Calculations on YInAlN$_3$ (yttrium indium aluminum nitride) [Cm, #8] with HSE06@PBE yield a computed band gap of 3.00 eV.

Calculations on the (11$\bar{2}$0) surface plane of Al$_2$O$_3$ (aluminum oxide) [R$\bar{3}$, #148] (7.3 Å film) with DFT-PBE yield a computed band gap of 3.53 eV. In experiments on bulk Al2O3 (R-3c), the band gap is 8.8 eV.

With DFT-PBE, we obtain for the (110) surface of SrB6 [Pm-3m] (5.9 Å film) a computed band gap of 0.00 eV. In experiments on bulk SrB6 (cubic hexaboride (CaB6 type), Pm-3m), the band gap is 1.0 eV (20 K, ARPES).

With HSE06@PBE, we obtain for Sn$_2$SeO$_3$ [R$\bar{3}$m, #166] a computed band gap of 2.63 eV.

Calculations on the hexagonal-diamond Ge(11$\bar{2}$0) surface [P6$_3$/mmc, #194] (4.0 Å film, hydrogen-capped) with DFT-r2SCAN yield a computed band gap of 3.07 eV.

With HSE06@PBE, we obtain for Cs$_2$PbCdBr$_5$Cl [Pmmm, #47] a computed band gap of 1.38 eV.

Calculations on a sheet of TaSSe [P63mc] (2 layers) with DFT (LDA) yield a computed band gap of 0.00 eV. As measured, bulk TaSSe (phase not stated) has a band gap of 0 eV (a metal, no gap).

With rVV10, we obtain for ZrCl4 [P2/c] a computed band gap of 3.52 eV.

With rSCAN, we obtain for a (0001) thin film of SiO$_2$ (about 7 Å thick, with S for the outermost O) a computed band gap of 3.36 eV.

With DFT-PBEsol, we obtain for ZrNb3B8 [P6/mmm] a computed band gap of 0.00 eV.

Calculations on Na4Ag4SeSTe2 [I4mm] with DFT-r2SCAN yield a computed band gap of 0.66 eV.

Calculations on the (010) surface of GaAlAs2 [Cm] (6.0 Å film) with DFT (LDA) yield a computed band gap of 0.22 eV.

Calculations on HfSSe [P3m1] with r²SCAN+rVV10 yield a computed band gap of 1.03 eV.

Calculations on Zr2SnPtS8 [C2/m] with r²SCAN+D3(BJ) yield a computed band gap of 0.98 eV.

With DFT-HSE06, we obtain for Zn2AsBr(11-20) surface [R3m, #160] (8.1 Å slab) a computed band gap of 2.11 eV.

Calculations on the rock-salt PbTe(001) surface (12.9 Å film) with HSE06@PBE yield a computed band gap of 1.44 eV. Measurements on bulk PbTe (Fm-3m) find a band gap of 0.32 eV (298 K).